DFT results

At the PW91 level, a sheet of Sn2SiGeSe8 shows an ionization potential of 5.8 eV.
At the r2SCAN level, a 2D sheet of BiSbSnTe4 in C2/m (2-layer slab) shows an ionization potential of 4.9 eV.
Measurements on bulk GeS0.5Se0.5 (alloy, Pnma) find a band gap of 1.28 eV (optical absorption). According to HSE06@PBE, a 2D sheet of ordered GeS0.5Se0.5 in Pmc21 (2-layer slab) has a calculated band gap of 1.6 eV.
At the PBE+D3 level, the neutral nitrogen vacancy (V_N) (site 1 of 4) in Mg2N4SiSn in Pc (periodic cell with 32 atoms) shows a net spin moment of the cell of 1 μB and a largest spin moment on one atom of 0.361 μB.
According to RPBE, Ru substituting for Mo (6-fold site) in HfMoCN in P3 (1 in 9) has a density of states within about 0.4 eV of the Fermi level of 0.292 states/eV per atom.
At the PBE+D4 level, anti-Ruddlesden-Popper OSb2Sr4(100) (t_film = 7.4 Å) shows a work function of 3.0 eV.
At the PBE level, clinoenstatite-type magnesium metagermanate(001) (t_film = 5.1 Å) shows a surface energy of 1.0 J/m².
According to PBE, phenacite-type germanium nitride(0001) (t_film = 7.7 Å) has an ionization potential of 5.9 eV.
At the PBEsol level, CdKSb(100) in P4/nmm (t_film = 4.8 Å) shows a calculated smallest direct gap of 0.562 eV.
Measurements on MoS2Se2W (alloy, P63/mmc) find an optical gap of 1.74 eV (nanostructure, UV-Vis absorbance). At the HSE06@PBE level, MoS2Se2W in Cm shows a calculated band gap of 1.3 eV.
According to PBEsol+D3, ordered InP0.5As0.5(11-20) in R3m (t_film = 10.7 Å) (remark: doubtful: it includes the strain energy of another functional's geometry) has a surface energy of 0.7 J/m².
According to r2SCAN+D3(BJ), the neutral selenium vacancy (V_Se) (next to 3 Mo) in MoNbSe4 in P-6m2 (periodic cell with 24 atoms) has a mean outward shift of the defect site's first shell of neighbours of -0.024 Å and a largest shift of a host atom of 0.062 Å.
At the PBEsol level, AlNbRu2 in Fm-3m shows a density of states within about 0.4 eV of the Fermi level of 0.119 states/eV per atom.
In experiments on ZnTe (zincblende, F-43m), the electron affinity is 3.53 eV. According to PBEsol, cubic zinc telluride(110) (t_film = 13.1 Å) has an electron affinity of 3.8 eV.
At the r2SCAN level, niobium monosulfide(11-20) in P-6m2 (t_film = 9.8 Å) shows a mean distance to the nearest neighbour of 2.500 Å, a distance between the film's outermost nuclei of 8.729 Å and a shortest distance between two atoms of 2.432 Å.
Measurements on GaSe (P-6m2) find an ionisation energy of 5.4 eV (ultraviolet photoemission in ultrahigh vacuum). At the revPBE+D3(BJ) level, a 2D sheet of 2H epsilon-gallium selenide (4-layer slab) shows an ionization potential of 5.1 eV.